According to PBEsol, a Sb dopant on a Cd site in wurtz-stannite Ag2CdS4Si (1 out of 4) (remark: doubtful) has a calculated max. energy gap near EF of 0.648 eV. Experimentally, undoped Ag2CdS4Si (Pmn21) has a band gap of 2.56 eV (powder, diffuse reflectance).
At the r2SCAN level, a neutral Ti-on-Ni antisite in TiNi2Cu in P4/mmm (32-atom cell, from the pure elements) shows a formation energy of 1.3 eV.
According to GW (G0W0@r²SCAN), a Pt dopant on a Ni site (site 2 of 2) in kagome-staircase Ni3O8V2 (1 out of 6) has a calculated E_LUMO − E_HOMO of 1.585 eV.
At the HSE06 level, a (1 0 1)-oriented surface of Pt2Ni3Al5 intermetallic in P4/mmm (8.7-Å-thick slab) shows a calculated bandgap energy of 0.0 eV.